Formula; Symmetry; Case; measured; Theory; Remark; Result
cubic K₂PtBr₆; -; -; volume = 30.80 Å³/atom (diffraction); LDA; -; volume 27.4 Å³/atom
paratellurite (TeO₂); -; neutral V_O defect, 24-atom cell; undoped TeO2 (α, P41212): optical gap = 3.75 eV; r²SCAN; -; "calculated maximum bandgap in the neighbourhood of the Fermi energy 1.870 eV; calculated energy gap between occupied and unoccupied states 1.870 eV"
Li₄CdP₂ (112̄0) surface; R3̄m, no. 166; 6.6 Å film; -; GGA-PBE; -; E_vac − E_CBM 3.27 eV
K₄BrCl₃; Im3̄m, no. 229; -; -; revPBE; -; CBM effective mass 0.39 m₀
L12 CuPt₃; Pm3̄m, no. 221; -; -; EAM (force field); -; "modulus of rigidity (Hill average) 75.36 GPa; Hill-averaged Young's modulus 206.4 GPa; alloy formation energy referenced to the Fm3̄m phases of copper and platinum -185.8 meV/atom; ν_VRH 0.369; longitudinal sound velocity vl (polycrystalline) 4.332 km s⁻¹; S-wave velocity of the polycrystalline material 1.973 km s⁻¹"
AlIn₃P₂As₂; Pm, no. 6; -; -; GGA-PBE; -; enthalpy of formation -0.28 eV per atom
Hf₃TiO₈; P4̄3m, no. 215; neutral V_O defect (3-fold site), 24-atom cell, from the pure elements; -; GGA-PBEsol; -; defect formation energy 6.14 eV
ZrTiO₄ (100) surface; Pmn2₁, no. 31; 3.9 Å film; bulk ZrTiO4 (alloy, Pbcn): band gap = 3.65 eV (diffuse reflectance at room temperature); HSE; -; calculated minimum direct band gap 5.912 eV
PdIrCo₃; P2/m, no. 10; -; -; SevenNet-0 (machine-learned potential); -; volume 12.6 Å³/atom
Cu3Au-type PtNi₃ (111) surface; -; 4.2 Å film; -; GGA-PBE; -; work function φ 5.18 eV
BiSbTe₃; R3m, no. 160; atomically thin sheet, 1 layer; -; PBE+D3(BJ); -; E_vac − E_CBM 4.23 eV
PbTiO₃; I4/mcm, no. 140; -; PbTiO3 (distorted CaTiO3 type, P4mm): formation enthalpy = -286.5 kcal/mol (298 K); GGA-PBEsol; -; enthalpy of formation -2.40 eV per atom
WMo₃S₈; P6̄m2, no. 187; Sb_W defect, 1 in 4; -; vdW-DF2; doubtful: the moment doesn't fit the electron count, so bands are partly filled on this k-mesh; "total magnetic moment per cell 0.888 μ_B; largest single-site spin moment (m_max) 0.176 μ_B"
SnGe₃S₂Se₂; Pm, no. 6; neutral Ge_S defect (next to 1 Ge and 2 Sn), 32-atom cell; -; r2SCAN+rVV10; -; "calculated maximum bandgap in the neighbourhood of the Fermi energy 0.498 eV; calculated energy gap between occupied and unoccupied states 0.194 eV"
Au; Im-3m; (111) surface, 8.6 Å film; Au (Fm-3m): mean surface energy = 1.39 J/m² (at melting point); PET-OMAD-S (machine-learned potential); -; surface energy σ 1.17 J/m2
Mg₂Ni; I4/mcm, no. 140; -; -; LDA; doubtful; mean density of states in a window of roughly ±0.2 eV centred on EF 0.315 states/eV per atom
TaNbAsP (010) surface; Imm2, no. 44; 3.4 Å film; -; GGA-PBE; -; ionization potential (IP) 4.85 eV
TlInP2; R3m; (11-20) surface, 8.5 Å film; -; SevenNet-l3i5 (machine-learned potential); -; surface energy σ 0.43 J/m2
MoAl₅; R3̄c, no. 167; -; -; GGA-PBE; -; mean density of states in a window of roughly ±0.4 eV centred on EF 0.257 states/eV per atom
GaAlO₃ (0001) surface; R3̄, no. 148; 4.5 Å film; -; WC; doubtful: it includes the strain energy of another functional's geometry; surface energy σ 1.43 J/m2
NiAl (112̄0) surface; R3̄m, no. 166; 5.4 Å film; -; GGA-PBEsol; -; mean density of states in a window of roughly ±0.2 eV centred on EF 0.594 states/eV per atom
Ti₂TaNbMo₂Si₁₂; C2, no. 5; -; -; GGA-PBEsol; -; "mean density of states in a window of roughly ±0.4 eV centred on EF 0.329 states/eV per atom; energy of mixing ΔE_mix (reference states: TiNbMoSi₆ and TiTaMoSi₆, both in space group P2) -0.091 meV/atom"
PtPdSi; I-4m2; (100) surface, 12.1 Å film; -; vdW-DF-cx; doubtful: it includes the strain energy of another functional's geometry; surface energy σ 1.66 J/m2
Zn₂SSe (101̄0) surface; P6₃mc, no. 186; 3.4 Å film; -; HSE06@PBE; -; calculated minimum direct band gap 3.344 eV